crystal  symmetry  case  theory  remark  result  measured
Na2TlBr3  Immm  -  PET-OMat-S (machine-learned potential)  -  arithmetic mean of the Voigt and Reuss shear moduli 8.10 GPa; E_VRH 21.03 GPa; ν_VRH 0.298; longitudinal sound velocity v_l (polycrystalline) 2.568 km s⁻¹; speed of sound (shear waves, polycrystal) 1.376 km s⁻¹; θ_D^el 144.6 K  -
antiperovskite Yb3AlC  -  -  SevenNet-0 (machine-learned potential)  -  arithmetic mean of the Voigt and Reuss shear moduli 19.36 GPa; E_VRH 48.87 GPa; single-crystal elastic constant C11 70.68 GPa; single-crystal elastic constant C12 16.07 GPa; single-crystal elastic constant C44 15.33 GPa; ν_VRH 0.262  -
Hf3WSi2C6  P3m1  -  MACE-MPA-0 (machine-learned potential)  -  arithmetic mean of the Voigt and Reuss shear moduli 30.71 GPa; E_VRH 86.57 GPa; single-crystal elastic constant C11 222.2 GPa; single-crystal elastic constant C12 125.9 GPa; single-crystal elastic constant C13 115.2 GPa; single-crystal elastic constant C33 282.2 GPa  -
Pt4Ag3  R3  -  EAM (force field)  -  arithmetic mean of the Voigt and Reuss shear moduli 59.82 GPa; E_VRH 164.7 GPa; single-crystal elastic constant C11 319.5 GPa; single-crystal elastic constant C12 186.5 GPa; single-crystal elastic constant C13 168.7 GPa; single-crystal elastic constant C33 317.2 GPa  -
V4MoIr5  P4/mmm  -  MACE-MPA-0 (machine-learned potential)  -  arithmetic mean of the Voigt and Reuss shear moduli 127.3 GPa; E_VRH 329.9 GPa; single-crystal elastic constant C11 493.6 GPa; single-crystal elastic constant C12 122.8 GPa; single-crystal elastic constant C13 190.5 GPa; single-crystal elastic constant C33 428.9 GPa  -
Fe3Co2PtNi2  Fmmm  -  EAM (force field)  -  arithmetic mean of the Voigt and Reuss shear moduli 49.26 GPa; E_VRH 134.7 GPa; ν_VRH 0.367; longitudinal sound velocity v_l (polycrystalline) 4.629 km s⁻¹; speed of sound (shear waves, polycrystal) 2.121 km s⁻¹; θ_D^el 316.8 K  -
Mn4FeRu3Ni4Sn4  P-43m  -  MACE-MPA-0 (machine-learned potential)  -  arithmetic mean of the Voigt and Reuss shear moduli 42.56 GPa; E_VRH 117.2 GPa; single-crystal elastic constant C11 177.7 GPa; single-crystal elastic constant C12 149.7 GPa; single-crystal elastic constant C44 85.66 GPa; ν_VRH 0.377  -
Ga2SbP  Pmc21  -  DFT (PBEsol)  -  arithmetic mean of the Voigt and Reuss shear moduli 39.19 GPa; E_VRH 98.00 GPa; ν_VRH 0.250; Vickers hardness (empirical model) 5.917 GPa; longitudinal sound velocity v_l (polycrystalline) 4.823 km s⁻¹  -
wurtzite HgTe  P63mc  same cell size and shape as CdTe  Stillinger-Weber (force field)  -  arithmetic mean of the Voigt and Reuss shear moduli 14.42 GPa; E_VRH 38.74 GPa; single-crystal elastic constant C11 61.57 GPa; single-crystal elastic constant C12 32.59 GPa; single-crystal elastic constant C13 29.55 GPa; single-crystal elastic constant C33 64.62 GPa  unstrained HgTe (F-43m): shear modulus 14.7 GPa, Young's modulus 39.4 GPa (290 K, Hill average from single-crystal stiffnesses)
Zn5Sc3  Cmmm  -  PET-OMAD-S (machine-learned potential)  -  arithmetic mean of the Voigt and Reuss shear moduli 37.09 GPa; E_VRH 96.14 GPa; ν_VRH 0.296; longitudinal sound velocity v_l (polycrystalline) 4.753 km s⁻¹; speed of sound (shear waves, polycrystal) 2.559 km s⁻¹; θ_D^el 331.3 K  -
La2Ni2O7  Fd-3m  -  DFT (PBEsol)  -  arithmetic mean of the Voigt and Reuss shear moduli 69.87 GPa; E_VRH 185.2 GPa; single-crystal elastic constant C11 247.4 GPa; single-crystal elastic constant C12 141.6 GPa; single-crystal elastic constant C44 84.17 GPa; ν_VRH 0.325  -
LuAsO3  R3m  -  DFT (PBEsol)  -  arithmetic mean of the Voigt and Reuss shear moduli 24.57 GPa; E_VRH 66.85 GPa; ν_VRH 0.361; longitudinal sound velocity v_l (polycrystalline) 4.311 km s⁻¹; speed of sound (shear waves, polycrystal) 2.013 km s⁻¹; θ_D^el 266.0 K  -
K3NbO4  I-42m  -  DFT (PBEsol)  -  arithmetic mean of the Voigt and Reuss shear moduli 11.03 GPa; E_VRH 29.93 GPa; single-crystal elastic constant C11 46.64 GPa; single-crystal elastic constant C12 27.44 GPa; single-crystal elastic constant C13 30.28 GPa  -
MgGeO3  Pnma  on the lattice of MgSiO3  DFT (PBEsol)  -  arithmetic mean of the Voigt and Reuss shear moduli 156.3 GPa; E_VRH 404.7 GPa; ν_VRH 0.295; longitudinal sound velocity v_l (polycrystalline) 9.562 km s⁻¹; speed of sound (shear waves, polycrystal) 5.156 km s⁻¹  unstrained MgGeO3 (ilmenite structure, R-3): longitudinal speed of sound 7.97 km/s (polycrystal), transverse speed of sound 4.21 km/s (polycrystal)
Ba5YN6  C2/m  -  MACE-MPA-0 (machine-learned potential)  -  arithmetic mean of the Voigt and Reuss shear moduli 23.18 GPa; E_VRH 60.48 GPa; ν_VRH 0.304; longitudinal sound velocity v_l (polycrystalline) 3.879 km s⁻¹; speed of sound (shear waves, polycrystal) 2.057 km s⁻¹; θ_D^el 245.3 K  -
LaPtSn  F-43m  -  MACE-MPA-0 (machine-learned potential)  -  arithmetic mean of the Voigt and Reuss shear moduli 21.55 GPa; E_VRH 59.00 GPa; single-crystal elastic constant C11 122.3 GPa; single-crystal elastic constant C12 51.21 GPa; single-crystal elastic constant C44 15.23 GPa; ν_VRH 0.369  -
TaPd7  C2/m  -  GFN1-xTB (tight binding)  -  arithmetic mean of the Voigt and Reuss shear moduli 47.27 GPa; E_VRH 129.4 GPa; ν_VRH 0.368; longitudinal sound velocity v_l (polycrystalline) 4.226 km s⁻¹; speed of sound (shear waves, polycrystal) 1.930 km s⁻¹; θ_D^el 261.8 K  -
RuCo3Ag  R3m  -  MACE-MPA-0 (machine-learned potential)  -  arithmetic mean of the Voigt and Reuss shear moduli 83.21 GPa; E_VRH 216.1 GPa; single-crystal elastic constant C11 346.4 GPa; single-crystal elastic constant C12 138.1 GPa; single-crystal elastic constant C13 89.32 GPa; single-crystal elastic constant C33 296.4 GPa  -
HfSi5N8  F-43m  -  GFN1-xTB (tight binding)  -  arithmetic mean of the Voigt and Reuss shear moduli 108.3 GPa; E_VRH 276.7 GPa; single-crystal elastic constant C11 335.4 GPa; single-crystal elastic constant C12 143.4 GPa; single-crystal elastic constant C44 117.3 GPa  -
Hf2Nb3WN6  Amm2  -  SevenNet-0 (machine-learned potential)  -  arithmetic mean of the Voigt and Reuss shear moduli 85.04 GPa; E_VRH 232.8 GPa; ν_VRH 0.369; longitudinal sound velocity v_l (polycrystalline) 6.021 km s⁻¹; speed of sound (shear waves, polycrystal) 2.743 km s⁻¹; θ_D^el 413.1 K  -
Ti2CrCN2  Fmm2  -  PET-OMat-S (machine-learned potential)  -  arithmetic mean of the Voigt and Reuss shear moduli 145.5 GPa; E_VRH 363.0 GPa; ν_VRH 0.247; longitudinal sound velocity v_l (polycrystalline) 8.925 km s⁻¹; speed of sound (shear waves, polycrystal) 5.172 km s⁻¹; θ_D^el 805.5 K  -
Mn2Cd5Ga  Pbam  -  PET-OMat-S (machine-learned potential)  -  arithmetic mean of the Voigt and Reuss shear moduli 21.16 GPa; E_VRH 56.20 GPa; ν_VRH 0.328; longitudinal sound velocity v_l (polycrystalline) 3.207 km s⁻¹; speed of sound (shear waves, polycrystal) 1.622 km s⁻¹; θ_D^el 202.4 K  -
BaYPd4  F-43m  -  PET-OMAD-S (machine-learned potential)  -  arithmetic mean of the Voigt and Reuss shear moduli 27.44 GPa; E_VRH 75.63 GPa; single-crystal elastic constant C11 130.0 GPa; single-crystal elastic constant C12 90.00 GPa; single-crystal elastic constant C44 33.93 GPa; ν_VRH 0.378  -
Sr4RhAg3  R-3m  same cell size and shape as Ca4RhAg3  PET-MAD-S 1.6 (machine-learned potential)  -  arithmetic mean of the Voigt and Reuss shear moduli 23.56 GPa; E_VRH 63.55 GPa; single-crystal elastic constant C11 104.5 GPa; single-crystal elastic constant C12 55.74 GPa; single-crystal elastic constant C13 49.55 GPa; single-crystal elastic constant C33 111.5 GPa  -
TiRu5Al4  P4/mmm  -  PET-OMat-S (machine-learned potential)  -  arithmetic mean of the Voigt and Reuss shear moduli 97.18 GPa; E_VRH 250.2 GPa; single-crystal elastic constant C11 309.1 GPa; single-crystal elastic constant C12 139.9 GPa; single-crystal elastic constant C13 139.3 GPa; single-crystal elastic constant C33 309.3 GPa  -
Cs4IrS4  C2/m  -  r2SCAN meta-GGA  not the ground state  arithmetic mean of the Voigt and Reuss shear moduli 7.34 GPa; E_VRH 19.16 GPa; maximum site-projected spin moment 1.379 Bohr magnetons; ν_VRH 0.305; longitudinal sound velocity v_l (polycrystalline) 2.449 km s⁻¹; speed of sound (shear waves, polycrystal) 1.297 km s⁻¹  -
Ag3TaSSe3  R3m  -  PET-OMat-S (machine-learned potential)  -  arithmetic mean of the Voigt and Reuss shear moduli 10.47 GPa; E_VRH 26.98 GPa; single-crystal elastic constant C11 33.70 GPa; single-crystal elastic constant C12 12.73 GPa; single-crystal elastic constant C13 16.44 GPa; single-crystal elastic constant C33 33.04 GPa  -
LaAuGa6  P4/mmm  -  PET-OMAD-S (machine-learned potential)  -  arithmetic mean of the Voigt and Reuss shear moduli 15.62 GPa; E_VRH 43.73 GPa; single-crystal elastic constant C11 80.92 GPa; single-crystal elastic constant C12 75.37 GPa; single-crystal elastic constant C13 59.22 GPa; single-crystal elastic constant C33 108.2 GPa  -
Ir7Sn  Fm-3m  -  PET-OMAD-S (machine-learned potential)  -  arithmetic mean of the Voigt and Reuss shear moduli 183.9 GPa; E_VRH 457.1 GPa; single-crystal elastic constant C11 485.1 GPa; single-crystal elastic constant C12 202.1 GPa; single-crystal elastic constant C44 219.1 GPa; ν_VRH 0.243  -
Eu2Pd2Ag  C2/c  -  MACE-MPA-0 (machine-learned potential)  -  arithmetic mean of the Voigt and Reuss shear moduli 22.84 GPa; E_VRH 59.86 GPa; ν_VRH 0.311; longitudinal sound velocity v_l (polycrystalline) 3.095 km s⁻¹; speed of sound (shear waves, polycrystal) 1.622 km s⁻¹; θ_D^el 187.5 K  -
MnFe5CoGe  P2/m  ordered, space group P2/m, 32% unlike pairs  SevenNet-0 (machine-learned potential)  -  arithmetic mean of the Voigt and Reuss shear moduli 38.40 GPa; E_VRH 105.7 GPa; frequency of the highest optical mode at Γ in the computed cell 251.8 cm-1; energy per atom referenced to the Pm atomic arrangement 0.227 meV atom⁻¹; ν_VRH 0.376; longitudinal sound velocity v_l (polycrystalline) 4.838 km s⁻¹  -
Cs2TlAlCl6  Fm-3m  same cell size and shape as Cs2TlRhCl6  DFT (PBEsol)  -  arithmetic mean of the Voigt and Reuss shear moduli 9.93 GPa; E_VRH 26.71 GPa; single-crystal elastic constant C11 60.17 GPa; single-crystal elastic constant C12 13.10 GPa; single-crystal elastic constant C44 5.07 GPa  -